DFT results

Calculations on L11 PtCu (space group R-3m) with DFT-PBE yield a volume of 14.0 Å³/atom. Calculations on Ge5C3 (space group P-43m) with GFN1-xTB (tight binding) yield a volume of 15.3 Å³/atom. With PBE+SOC, we obtain for CsCl-type RuZr a volume of 17.5 Å³/atom. In experiments on RuZr (Pm-3m), the volume is 17.16 Å³/atom (diffraction). With DFT (LDA), we obtain for Pb₂Si (space group Fm3̄m, cubic) a volume of 27.5 Å³/atom. With revTPSS, we obtain for Heusler GaNi₂Ti (space group Fm3̄m, cubic) a volume of 12.2 Å³/atom. Measurements on GaNi2Ti (Fm-3m) find a volume of 12.71 Å³/atom (diffraction). Calculations on tetragonal perovskite lead titanium oxide (+2.4% isotropic strain within the (001) plane) with DFT-PBEsol yield a volume of 12.6 Å³/atom. When unstrained PbTiO3 (P4mm) is measured, the volume is 12.68 Å³/atom (298 K, diffraction). With vdW-DF-cx, we obtain for zinc-blende indium monophosphide (+1% isotropic strain within the (110) plane) a volume of 26.0 Å³/atom. As measured, unstrained InP (F-43m) has a volume of 25.27 Å³/atom (diffraction). Calculations on CuRuMo₂ (space group P4mm, tetragonal) with PET-OMAD-S (machine-learned potential) yield a volume of 13.9 Å³/atom. Calculations on Mg₂BaSbAs (space group C2/m, monoclinic) with PET-OMAD-S (machine-learned potential) yield a volume of 29.0 Å³/atom. Calculations on hcp osmium with DFT-PBEsol yield a volume of 13.9 Å³/atom. As measured, it has a volume of 13.99 Å³/atom (diffraction). Calculations on ZnSiN2 (space group R3m) (+4.5% biaxial strain in the (11-20) plane) with DFT-PBEsol yield a volume of 11.1 Å³/atom. With PBE+D3(BJ), we obtain for SnGaSrH (space group P3m1, trigonal) (+1.6% isotropic strain within the (0001) plane) a volume of 22.2 Å³/atom. In the lab, unstrained SnGaSrH (P3m1) shows a volume of 22.59 Å³/atom (diffraction). Calculations on hcp yttrium with DFT (r2SCAN) yield a volume of 33.4 Å³/atom. Measurements on it find a volume of 33.01 Å³/atom (diffraction). Calculations on rock-salt barium monosulfide (space group Fm3̄m, cubic) with PBE+D3 yield a volume of 32.8 Å³/atom. In experiments on it, the volume is 32.58 Å³/atom (diffraction). Calculations on Al₆Ru (space group R3̄, rhombohedral) with DFT (r2SCAN) yield a volume of 14.8 Å³/atom. With DFT-PBEsol, we obtain for zinc-blende cadmium(II) telluride (space group F4̄3m, cubic) (-2.4% isotropic strain within the (001) plane) a volume of 33.6 Å³/atom. Experiment gives unstrained CdTe (F-43m) a volume of 34.01 Å³/atom (diffraction).